Computed values

rhombohedral CsClF₆ (R3̄); LDA (remark: without LO-TO splitting); highest Γ-point phonon frequency: 601 1/cm
orthorhombic ordered Mg₀.₅Cd₀.₅S₀.₅Se₀.₅ (Pmm2); r²SCAN (remark: without LO-TO splitting); highest Γ-point phonon frequency: 334 1/cm
GaAlPN (Pmm2); PBEsol (remark: without LO-TO splitting); highest Γ-point phonon frequency: 578 1/cm
Ca2Cu2PAs (P-6m2); PBEsol (remark: without LO-TO splitting); highest Γ-point phonon frequency: 279 1/cm
trigonal HfP₂O₆F₂ (P3̄m1); HSE06+D3 (remark: without LO-TO splitting); highest Γ-point phonon frequency: 1179 1/cm
triclinic ordered In₀.₅Ga₀.₅AsO₄ (P1̄), on the lattice of InGaSb2O8; PBEsol (remark: without LO-TO splitting); highest Γ-point phonon frequency: 629 1/cm
orthorhombic LiSi₂P₃ (Imm2); SevenNet-l3i5 (machine-learned potential) (remark: without LO-TO splitting); highest Γ-point phonon frequency: 489 1/cm
LaAlCO (P63mc); vdW-DF2 (remark: without LO-TO splitting); highest Γ-point phonon frequency: 718 1/cm
trigonal Nb₅WC₃N₃ (P3m1); PBEsol (remark: without LO-TO splitting); highest Γ-point phonon frequency: 738 1/cm
orthorhombic Au₂HgSiSe₂Te₂ (Fmm2); PBEsol (remark: without LO-TO splitting); highest Γ-point phonon frequency: 349 1/cm
tetragonal MnPtNi₂ (P4/mmm); SevenNet-0 (machine-learned potential) (remark: without LO-TO splitting); highest Γ-point phonon frequency: 218 1/cm
rhombohedral LiIrS₂ (R3̄m); MACE-MPA-0 (machine-learned potential) (remark: without LO-TO splitting); highest Γ-point phonon frequency: 337 1/cm
orthorhombic RuGa₂ (Fddd), at 4.5 GPa; rev-vdW-DF2 (remark: without LO-TO splitting); highest Γ-point phonon frequency: 301 1/cm
tetragonal YCuMnGe₂ (I4̄m2), +1.5% uniaxial strain along [110]; HSE06 (remark: without LO-TO splitting); highest Γ-point phonon frequency: 258 1/cm
ClF (P21/c), at 6 GPa; HSE06+D3 (remark: without LO-TO splitting); highest Γ-point phonon frequency: 774 1/cm
BeSe (P4/nmm), +0.5% uniaxial strain along [100]; PET-OMAD-S+D3(BJ) (machine-learned potential) (remark: without LO-TO splitting); highest Γ-point phonon frequency: 618 1/cm; vs expt.: BeSe (F-43m): highest zone-centre phonon 501 cm⁻¹ (film, Raman scattering)
ZrIr2Zn (P4/mmm), +0.75% biaxial strain in the (110) plane; HSE06 (remark: without LO-TO splitting); highest Γ-point phonon frequency: 220 1/cm
Cu2GaAlSe4 (I-4), +1.8% shear strain between [110] and [001]; r²SCAN (remark: without LO-TO splitting); highest Γ-point phonon frequency: 351 1/cm
tetragonal Ti₅Co (P4/mmm); PET-OMat-S (machine-learned potential) (remark: without LO-TO splitting); highest Γ-point phonon frequency: 282 1/cm
trigonal ordered Hf₀.₅Ti₁.₅NbN₃ (P312); MACE-MPA-0 (machine-learned potential) (remark: without LO-TO splitting); highest Γ-point phonon frequency: 549 1/cm
tetragonal KNa₂BiO₄ (I4̄2m); PET-OMAD-S (machine-learned potential) (remark: without LO-TO splitting); highest Γ-point phonon frequency: 599 1/cm
rhombohedral Cs₂K₂BeBi₂ (R3̄m); r²SCAN (remark: without LO-TO splitting); highest Γ-point phonon frequency: 666 1/cm
TiTaNbAl (F-43m), on the lattice of TiTaMoAl; LDA (remark: without LO-TO splitting); highest Γ-point phonon frequency: 335 1/cm
monoclinic Zn₂HfO₄ (C2/m), -0.5% biaxial strain in the (010) plane; HSE06 (remark: without LO-TO splitting); highest Γ-point phonon frequency: 747 1/cm
α-As₂Te₃, -2% biaxial strain in the (001) plane; rVV10 (remark: without LO-TO splitting); highest Γ-point phonon frequency: 183 1/cm; vs expt.: unstrained As2Te3 (alpha, monoclinic, C2/m): highest zone-centre phonon 200 cm⁻¹ (powder, 300 K, Raman spectroscopy)
monoclinic Cd₆Te₅Se (Cm); r²SCAN (remark: without LO-TO splitting); highest Γ-point phonon frequency: 173 1/cm
GaIn4As3Sb2 (R3m); r²SCAN (remark: without LO-TO splitting); highest Γ-point phonon frequency: 246 1/cm
chalcopyrite CdGeP₂, -3% biaxial strain in the (110) plane; r²SCAN (remark: without LO-TO splitting); highest Γ-point phonon frequency: 405 1/cm
rock-salt SnSe (Fm-3m), +2.4% uniaxial strain along [110]; PBEsol (remark: doubtful; without LO-TO splitting); highest Γ-point phonon frequency: 41 1/cm
hexagonal RbIrTe₂ (P6₃/mmc); PBEsol (remark: without LO-TO splitting); highest Γ-point phonon frequency: 180 1/cm
monoclinic K₂NaGaI₄ (P2/m); r²SCAN (remark: without LO-TO splitting); highest Γ-point phonon frequency: 138 1/cm
orthorhombic Sr₂CuO₃ (Immm), -1.2% biaxial strain in the (001) plane; r²SCAN (remark: without LO-TO splitting); highest Γ-point phonon frequency: 560 1/cm